DFT-PBEsol predicts that Al3P2As (#156) has an energy of formation of -0.5 eV per atom.

rigid-ion Morse (force field) gives olivine Mg2SiO4 (at a pressure of 6 GPa) a volume of 10 Å³ per atom. When Mg2SiO4 (Pnma) at ambient pressure is measured, the volume is 10.37 Å³/atom (295 K, diffraction).

PW91 predicts that WN (#186) (remark: doubtful) has a mean Fermi velocity of 3.877 10⁵ m/s.

DFT (LDA) predicts that In3BP2As2 (#25) (remark: without LO-TO splitting) has a top optical phonon of 591 cm⁻¹.

DFT-PBE gives Ga2AlP3 (#119) a calculated smallest direct gap of 1.782 eV.

DFT-PBE predicts that WMo3C4 (#25) (+1.6% equibiaxial strain in (001)) has a volume of 11 Å³ per atom.

SevenNet-l3i5 (machine-learned potential) predicts that Mg4AsCl5 (P-62m) has an energy of formation of -1.5 eV per atom.

DFT-PBE gives RuCo3Si4 (#146) (-1% equibiaxial strain in (0001)) a strain normal to the (0001) plane of 0.801 %.

DFT-PBEsol gives Pb2HfNbO6 (P4/mmm) a volume of 14 Å³ per atom.

PET-OMat-S (machine-learned potential) gives ZrMoN2 (#164) an energy of formation of -0.9 eV per atom.

DFT (LDA) gives Hf3GeO8 (#215) a calculated smallest direct gap of 4.205 eV.

DFT-PBE gives Pb3Si3N8 (#166) an energy of formation of 0.4 eV per atom.

DFT (LDA) gives In3Ga2P5 (#160) (-4.5% equibiaxial strain in (0001), other strain components zero) a calculated smallest direct gap of 0.819 eV.

DFT-PBEsol predicts that zinc-blende InSb (F-43m) has a shear modulus (Hill average) of 20.67 GPa, a Young's modulus (Hill average) of 53.39 GPa, an elastic constant C11 of 61.04 GPa, an elastic constant C12 of 33.41 GPa, an elastic constant C44 of 27.09 GPa and a Poisson's ratio (Hill average) of 0.291. Experiment gives it a shear modulus of 23 GPa (isotropic average), a Young's modulus of 61.9 GPa (zincblende, isotropic polycrystal average), a C11 of 67 GPa (single crystal, 298 K), a C12 of 38 GPa, a C44 of 30.2 GPa (single crystal, 300 K) and a Poisson's ratio of 0.298 (isotropic average of measured elastic constants).

DFT (LDA) predicts that ScAl5N6 (#156) has a volume of 11 Å³ per atom.

PBE0@PBE predicts that InB2N3 (#36) (+0.75% equibiaxial strain in (100)) has a calculated band gap of 2.5 eV.

PW91 gives wurtzite InAs (P63mc) a volume of 30 Å³ per atom. When InAs (F-43m) is measured, the volume is 27.79 Å³/atom (diffraction).

DFT-PBE predicts that Cd2Bi (#191) (lattice parameters set to In2Bi values) has a mean Fermi velocity of 8.301 10⁵ m/s.

DFT-PBEsol predicts that niningerite (MgS) has a bulk modulus of 79 GPa. As measured, it has a bulk modulus of 78.9 GPa.

DFT-PBE predicts that rutile SnO2 (#136) (+1.5% [100] uniaxial strain) has a volume of 13 Å³ per atom. In the lab, unstrained SnO2 (P42/mnm) shows a volume of 11.91 Å³/atom (diffraction).

DFT-PBEsol gives NaMgAs (#129) a lattice constant a of 4.376 Å, a lattice constant c of 7.128 Å, a density of 2.974 g/cm³ and a mean distance to the nearest neighbour of 2.777 Å. Experimentally, it has a = 4.417, c = 7.13 Å (diffraction).

PBE+U predicts that BaSrTi2O6 (#6) has a calculated smallest direct gap of 2.880 eV. When BaSrTi2O6 (alloy, Pm-3m) is measured, the smallest direct gap is 3.96 eV (film, optical transmittance).

DFT-PBE gives W2S3Te (#44) (remark: doubtful: the gap is so narrow that the bands may be inverted) a hole mass (harmonic mean over directions) of 1.399 m_e.

DFT (r2SCAN) gives CeB6 (#221) a Poisson's ratio (Hill average) of 0.205, a longitudinal speed of sound in a polycrystal of 8.479 km/s, a transverse speed of sound in a polycrystal of 5.167 km/s and an elastic Debye temperature of 789.9 K. As measured, CeB6 (Pm-3m) has a Debye temperature of 747 K.